trigonal AgAl5 (space group P-3m1, no. 164), (10-10) surface plane, t_film = 5.0 Å
functional: mBEEF
calculated energy gap: 0.00 eV

orthorhombic Au3Cu (space group Cmmm, no. 65)
functional: PET-OMat-S (machine-learned potential)
mean atomic volume: 16.4 Å^3/atom
observed: Au3Cu (Pm-3m): volume = 15.58 Å³/atom (diffraction)